Simulation summary

formula; space group; case; functional; remark; result; experimental value
MgY2GeO6; R-3; -; SevenNet-0 (machine-learned potential); -; volume 11.4 Å³ per atom; -
(100)-oriented tetragonal SrRu₂GeAs surface; I4mm; 4.2 Å film; PET-OMAD-S (machine-learned potential); -; surface energy 1.59 J/m²; -
monoclinic HfTaSnSe₆; Cm; freestanding sheet, 1 layer; optB88-vdW; -; work function 5.42 eV; -
Nb2Pd; P4/nmm; -; r²SCAN+D3(BJ)-ATM; -; density of states within about 0.4 eV of the Fermi level 0.782 states/eV per atom; -
Si5Ge3O16; P1; -; DFT (r2SCAN); -; mean distance from Ge to its 4 nearest neighbours 1.735 Å; -
tetragonal Cu₂CrS₄; I4̄2m; freestanding sheet, 3 layers; rVV10; -; electron affinity 5.28 eV; -
(100)-oriented tetragonal Ta₄CoSi surface; I422; 6.1 Å film; DFT (r2SCAN); -; "mean distance to the nearest neighbour 2.516 Å; distance between the film's outermost nuclei 4.588 Å; shortest distance between two atoms 2.426 Å"; -
orthorhombic AGS; -; -; hybrid DFT (HSE06); -; computed band gap 2.37 eV; AgGaS2 (Pna21): band gap 2.7 eV (nanostructure, 295 K, optical absorption)
monoclinic W₂ReS₄Se₂; Cm; freestanding sheet, 1 layer; HSE06+D3(BJ); doubtful; work function 4.13 eV; -
(100)-oriented orthorhombic InGa₄As₄Sb surface; Imm2; 8.3 Å film; r²SCAN+D3(BJ); -; ionization potential 4.92 eV; -
monoclinic K₂TaNbO₆; Cm; -; DD-RSH-CAM; -; "computed widest gap near the Fermi level 4.571 eV; computed gap between filled and empty levels 4.571 eV"; KTa0.5Nb0.5O3 (alloy): band gap 3.6 eV
pyrite-type magnesium dioxide; -; substitutional bromine on the magnesium site, 1 in 8; LAK; doubtful: it includes the strain energy of another functional's geometry; substitution energy 10.28 eV; -
trigonal CsMgTlCl₆; P312; -; HLE16; -; mean electron mass 2.37 electron masses; -
K2NiF4-type SRO214; -; substitutional sodium on the strontium site, 1 in 10; DFT (r2SCAN); -; substitution energy 3.19 eV; -
triclinic BeSe₈; P1; close pair; HSE12s; -; "computed widest gap near the Fermi level 0.467 eV; computed gap between filled and empty levels 0.134 eV"; -
tetragonal In₃O₄; I4₁/amd; substitutional zinc on the indium site (4-fold site), 1 in 12; BEEF-vdW; doubtful: it includes the strain energy of another functional's geometry; substitution energy -0.68 eV; -